Task: estimate the HSE06 hybrid DFT result for O3RbV (Pbcm, no. 57).
Answer: calculated band gap 4.69 eV
In experiments on it, the band gap is 3.1 eV (powder, 295 K, diffuse reflectance).

Q: What does r2SCAN+D4 give for AlLiO6Si2 (I-4, no. 82)?
A: The formation energy is -3.02 eV/atom.
In experiments on AlLiO6Si2 (C2/c), the formation enthalpy is -3054 kJ/mol (298.15 K, critical compilation of experimental data).

Task: estimate the r2SCAN meta-GGA result for alpha′-Ag3In (Pm-3m).
Answer: formation energy -0.04 eV/atom

Task: estimate the DFT (PBEsol) result for Na2O5Si2 (Ccc2, no. 37).
Answer: density 2.43 g/cm³
In the lab, Na2O5Si2 (β, P21/c) shows a density of 2.56 g/cm³ (direct density measurement).

Q: What does PET-OMAD, Reuss's bound at 300 K (on a structure that the potential relaxed and DFT didn't) give for AgAlBe3O5 (R3m, no. 160)?
A: The Reuss bulk modulus at 300 K by a learned potential is 183 GPa.

Task: estimate the r2SCAN meta-GGA result for AlFe2W (Fm-3m, no. 225).
Answer: formation energy -0.11 eV/atom

Task: estimate the r2SCAN meta-GGA result for FeSc2 (I4/mmm, no. 139).
Answer: formation energy 0.03 eV/atom

Task: estimate the r2SCAN meta-GGA result for CoHU (Cmcm, no. 63).
Answer: density 12.74 g/cm³, energy above competing phases 216 meV/atom, cohesive energy 4.23 eV/atom and states at Fermi level 0.82 per eV per atom

Task: estimate the r2SCAN+rVV10 result for BrFeGeO3 (R-3, no. 148).
Answer: largest atomic moment 3.92 μB, magnetisation 0.00 T and lead of parallel spins over the best other order -17 meV per magnetic atom

Q: What does DFT (PBE) give for AlCu2Li (Fm-3m, no. 225)?
A: The density is 5.22 g/cm³, the energy above competing phases is -27 meV/atom, the cohesive energy is 3.25 eV/atom and the states at Fermi level is 0.28 per eV per atom.

Task: estimate the HSE06 hybrid DFT result for LuBr3 (R-3).
Answer: calculated band gap 5.35 eV

Q: What does DFT (PBE) give for AlB6TaTi (P-6m2, no. 187)?
A: The volume is 8.7 Å³/atom.

Task: estimate the r2SCAN meta-GGA result for Nb5Al4C5N4 (R3m).
Answer: volume 11.0 Å³/atom

Task: estimate the r2SCAN+U result for NiO3Rb2 (P-1, no. 2).
Answer: density 4.03 g/cm³ and energy above competing phases 61 meV/atom

Q: What does r2SCAN meta-GGA give for GdRu4Si2V2 (P4/nmm, no. 129)?
A: The volume is 15.2 Å³/atom.

Task: estimate the r2SCAN meta-GGA result for ClCs2Cu4F11 (P21, no. 4).
Answer: largest altermagnetic splitting 0.13 eV, mean altermagnetic splitting 0.014 eV and lead of the best altermagnetic order over the best other 4.8 meV per magnetic atom

Task: estimate the PBE0 result for Fe2O(AsO4) (C2/c).
Answer: calculated band gap 2.00 eV

Task: estimate the r2SCAN meta-GGA result for LaAuPb (F-43m).
Answer: width of the middle 80% of the filled Au d states 0.88 eV

Q: What does DFT (PBE) give for Li4BeO3 (P-1)?
A: The calculated band gap is 5.24 eV.

Q: What does HSE06 hybrid DFT give for F4PdPo (C2, no. 5)?
A: The calculated band gap is 1.46 eV.

Task: estimate the r2SCAN meta-GGA result for CuBe2 (Fd-3m).
Answer: bulk modulus 146 GPa

Q: What does DFT (PBE) give for CuF6KMn (P-421m, no. 113)?
A: The volume is 15.3 Å³/atom.

Task: estimate the r2SCAN+rVV10 result for SrThF6 (P42/m) (no spin).
Answer: density 5.74 g/cm³ and cohesive energy 6.09 eV/atom

Q: What does r2SCAN meta-GGA give for U2Fe2Sn (P4/mbm)?
A: The formation energy is 0.00 eV/atom.